Computed values

We ran PBE+U on lithium hafnate (C2/m) and found that its calculated band gap is 4.65 eV.

We ran PBE on Sr2IrO4 (I4/mmm) (at 3 GPa) and found that its volume is 14.0 Å³ per atom. When Sr2IrO4 (I41/acd) at ambient pressure is measured, the volume is 13.89 Å³/atom (diffraction).